According to LDA, L10 FePd in P4/mmm, #123 (ferromagnetic) has a net magnetization of 1.61 μ_B/atom. Experiment gives Fe0.5Pd0.5 (alloy, Fm-3m) a saturation moment per atom of 1.586 μB.

At the PBE+U level, Eu3AlO4F in I4/mcm shows a highest spin moment of any atom of 6.740 μB.

At the GFN1-xTB (tight binding) level, GeSi₇ in Amm2, #38 shows a cell volume per atom of 22.3 Å3/atom.

According to GLLB-SC, Al4PAs3 in Cm (-2.25% biaxial strain in the (001) plane) has a me* of 0.34 m_0.

According to CHGNet 0.3.0 (machine-learned potential), chromic arsenate (CrAsO₄) in I4̄, #82 (using the AlAsO₄ cell parameters) (remark: without LO-TO splitting) has a maximum zone-center phonon frequency (no LO-TO splitting) of 638 cm⁻¹.

At the GGA-PBEsol level, CuTi₂W₃ in C2, #5 shows an enthalpy of formation of 0.22 eV per atom.

At the WC level, Cd₃Mg₅S₈ in P4̄, #81 (-0.5% [100] uniaxial strain) shows a computed minimum direct band gap of 2.398 eV.

At the PBE0@PBE level, natrite (disodium carbonate) shows a computed minimum direct band gap of 6.495 eV.

At the GGA-PBEsol level, Ag₃Co₃Fe₂ in P4mm, #99 shows an electronic DOS in a window of about ±0.2 eV centered on the Fermi energy of 0.764 states/eV per atom, a spin polarisation near the Fermi level of -54.90 % and a highest spin moment of any atom of 2.865 μB.

At the SevenNet-l3i5 (machine-learned potential) level, rutile GeO2 in P42/mnm shows a ΔE relative to P41212 of 7.75 meV per atom.

According to GGA-PBE, TiNb2MoCo8 in P-4m2 (+1% biaxial strain in the (100) plane) has an electronic DOS in a window of about ±0.4 eV centered on the Fermi energy of 1.587 states/eV per atom, a spin polarisation near the Fermi level of -14.70 %, a highest spin moment of any atom of 0.671 μB, a ΔE vs. the undeformed cell of 2.598 meV per atom and an average of the two in-plane principal stresses (tension taken as positive) of 3.674 GPa.

According to PW91, NbMo in Pm-3m has an enthalpy of formation of -0.11 eV per atom.

At the PBEsol+U level, cubic strontium titanium trioxide in Pm3̄m, #221 (+0.5% [001] uniaxial strain) shows a cell volume per atom of 11.9 Å3/atom. In the lab, unstrained SrTiO3 (Pm-3m) shows a volume of 11.91 Å³/atom (diffraction).

At the WC level, GaIn₃NSb₃ in Pmm2, #25 (remark: doubtful: it includes the strain energy of another functional's geometry) shows an enthalpy of formation of 0.14 eV per atom.

At the LAK level, Hf₂N₇Zr₅ in C2/m, #12 (remark: doubtful: it includes the strain energy of another functional's geometry) shows an enthalpy of formation of -1.81 eV per atom.

At the RPBE level, MoN₂Nb in Pmm2, #25 shows an enthalpy of formation of -0.78 eV per atom.

According to rVV10, RhCo in P-6m2 has a total density of states (TDOS) at EF of 1.121 states/eV per atom, an average Fermi velocity of 3.572 10⁵ m/s, a spin polarisation near the Fermi level of -24.48 % and a highest spin moment of any atom of 1.924 μB.

According to GGA-PBE, CuInO₈W₂ in P2, #3 (remark: doubtful) has a me* of 1.91 m_0.

At the HSE level, Sb3GaP4 in Cm (on the lattice of In3GaP4) shows a computed energy gap of 0.00 eV.

According to LDA, silver tantalate (AgTaO₃) in R3̄c, #167 (ε = +4.5% along [11̄00], all other strain components zero) (remark: doubtful) has a hole effective mass (harmonic mean over directions) of 1.277 m_0.

According to GGA-PBEsol, GaAlAsSb in R3m (remark: without LO-TO splitting) has a maximum zone-center phonon frequency (no LO-TO splitting) of 350 cm⁻¹.

At the GGA-PBE level, MnV in P6̄m2, #187 (remark: doubtful: it includes the strain energy of another functional's geometry) shows an enthalpy of formation of 0.23 eV per atom.

According to HSE06@PBE, a 2D slab of Bi₃SbTe₆ (uniaxially strained by +2.4% along a shortest lattice vector, transverse dimensions unchanged) has a computed energy gap of 1.12 eV.

According to GGA-PBE, Y2O3 in P-3m1 (on the lattice of Gd2O3) has an elastic modulus C11 of 197.8 GPa, an elastic modulus C12 of 103.2 GPa, an elastic modulus C13 of 69.66 GPa, an elastic modulus C33 of 146.2 GPa and an elastic modulus C44 of 62.46 GPa.

According to GGA-PBE, AgLiO in F4̄3m, #216 has an enthalpy of formation of -0.64 eV per atom.

According to LDA, SnPb3Se4 in Pm-3m has a cell volume per atom of 26.6 Å3/atom.

According to GGA-PBE, C₅NbTa₃Ti in Imm2, #44 (+1.5% [001] uniaxial strain) has a length of lattice vector a of 3.139 angstrom, a lattice parameter b of 4.437 angstrom, a c-axis length of 15.99 angstrom, a density ρ of 11.09 g/cm³, a ⟨dNN⟩ of 2.216 angstrom and a minimum first-shell distance around Ta of 2.218 angstrom.

At the PBE+D3(BJ) level, GaAlO3 in R3c shows a hole effective mass (harmonic mean over directions) of 1.528 m_0.

At the MACE-MPA-0 (machine-learned potential) level, InS₂Ta in P6̄m2, #187 (remark: without LO-TO splitting) shows a maximum zone-center phonon frequency (no LO-TO splitting) of 367 cm⁻¹.

According to GGA-PBE, disodium telluride (Na₂Te) in Fm3̄m, #225 (+1.6% [111] uniaxial strain) (remark: without LO-TO splitting) has a maximum zone-center phonon frequency (no LO-TO splitting) of 150 cm⁻¹.

At the GGA-PBEsol level, cubic perovskite CsCdF3 in Pm-3m (-1.6% biaxial strain in the (001) plane) shows a ΔE vs. the undeformed cell of 3.516 meV per atom and an average of the two in-plane principal stresses (tension taken as positive) of -2.264 GPa.

According to GGA-PBE, O₆SnSr₂Ti in I4/m, #87 has a cell volume per atom of 13.0 Å3/atom.